Calculated properties

| crystal | symmetry | system | functional | remark | result | experiment |
|---|---|---|---|---|---|---|
| BaSrMgMoO6 | F-43m, #216 | at 20 GPa | DFT (r2SCAN) | - | static dielectric constant ε_0 18.1 | - |
| TiHfCAs | P6_3mc, #186 | - | PET-MAD-S 1.6 (machine-learned potential) | without LO-TO splitting | maximum zone-center phonon frequency (no LO-TO splitting) 554 1/cm | - |
| Hf2SSeTe2 | P3m1, #156 | - | rMS-RPBEl | - | mean density of states in a window of roughly ±0.2 eV centred on E_F 0.155 states/eV per atom | - |
| MgHf3ZrZn | I4/mmm, #139 | - | PET-OMat-S (machine-learned potential) | - | volume 21.5 Å³/atom | - |
| ZrSi4C5 | I-4, #82 | - | GFN1-xTB (tight binding) | without LO-TO splitting | maximum zone-center phonon frequency (no LO-TO splitting) 717 1/cm | - |
| ScZnAlO4 | R3m, #160 | -1.2% uniaxial strain along [0001] | TASK | - | theoretical smallest direct gap 5.005 eV | - |
| InAl2P2As | P3m1 | +4.5% biaxial strain in the (10-10) plane, other dimensions held | DFT-PBEsol | - | theoretical E_gap 0.35 eV | - |
| AgZn2 | P-3m1, #164 | on the lattice of PtZn2 | DFT (r2SCAN) | - | mean density of states in a window of roughly ±0.2 eV centred on E_F 0.244 states/eV per atom; ⟨v_F⟩ 12.14 10⁵ m/s | - |
| Cu2InScO4 | P2/m, #10 | - | PET-OMAD-S (machine-learned potential) | - | lowest q = 0 optical phonon frequency ν_opt (minus sign if imaginary) 22.44 1/cm | - |
| KCaScF6 | P-6, #174 | - | DFT (r2SCAN) | - | Hill-averaged shear modulus G_H 40.75 GPa; VRH Young's modulus 106.4 GPa; ν (Hill average) 0.305; v_L (polycrystal) 6.354 km s⁻¹; transverse sound velocity v_t of the polycrystalline aggregate 3.363 km s⁻¹ | - |
| SrPtTe | I41md | - | r2SCAN+SOC | - | formation energy from the elements -1.16 eV/atom | - |
| Ti3N | P6_322, #182 | - | DFT (r2SCAN) | doubtful: the average over energy may be far from the value at the Fermi level itself, and can even change the other way | mean density of states in a window of roughly ±0.2 eV centred on E_F 0.473 states/eV per atom | - |
| P4Te3 | R-3m, #166 | - | PET-OMAD-S (machine-learned potential) | - | B_0 65 GPa | - |
| Hf3InN | Pmmm | - | WC | - | theoretical E_gap 0.00 eV | - |
| Cu2STe | I-42d, #122 | - | PET-MAD-S 1.6 (machine-learned potential) | - | B_0 78 GPa | - |
| rhombohedral BaTiO3 | R3m, #160 | - | DFT-PBEsol | - | lowest q = 0 optical phonon frequency ν_opt (minus sign if imaginary) 164.1 1/cm; lattice thermal conductivity at room temperature, averaged over x, y and z 6.428 W/m-K; lattice thermal conductivity perpendicular to the c axis at room temperature 6.379 W/m-K; lattice contribution to the c-axis thermal conductivity at room temperature 6.527 W/m-K; mean phonon thermal conductivity κ_ph at room temperature, excluding phonon-isotope scattering 6.452 W/m-K | BaTiO3 (P4mm): thermal conductivity = 3 W/(m K) (ceramic), thermal conductivity = 5.5 W/(m K) (in the basal plane, 300 K, steady state), thermal conductivity = 2.6 W/(m K) (single crystal, along c, 295 K, frequency-domain thermoreflectance) |
| RbCrF6 | R-3 | -3.6% biaxial strain in the (0001) plane, other dimensions held | hybrid DFT (HSE06) | - | lowest q = 0 optical phonon frequency ν_opt (minus sign if imaginary) -253.3 1/cm | - |
| TiTaV2Ge2 | P4mm, #99 | - | PBEsol+SOC | - | mean density of states in a window of roughly ±0.2 eV centred on E_F 0.485 states/eV per atom | - |
| RbO2Cl | Cmcm | +1% biaxial strain in the (001) plane | r2SCAN+D4 | - | strain energy per atom 0.524 meV/atom; average in-plane stress (σ_xx + σ_yy)/2 (tensile > 0) 0.426 GPa | - |
| BaSrCu2S2F2 | P4mm, #99 | - | r2SCAN+D4 | - | direction-averaged hole mass m_h (harmonic mean) 1.031 m_e | - |
| InGa4P4Sb | R3m, #160 | - | GFN1-xTB (tight binding) | - | volume 24.1 Å³/atom | - |
| Ti2AlN | P6_3/mmc, #194 | - | DFT-PBEsol | - | mean density of states in a window of roughly ±0.2 eV centred on E_F 0.456 states/eV per atom | - |
| Sc3IrGa2Al3 | P-62m, #189 | - | DFT-PBEsol | - | B_0 110 GPa | - |
| Ba2CrNbSO5 | I4mm | - | DFT (r2SCAN) | not the ground state; doubtful: the cell and its end members may not have kept one structure | alloy formation enthalpy from the Fm-3m parent compounds Ba2CrNbO6 and Ba2CrNbS6 144.3 meV/atom | - |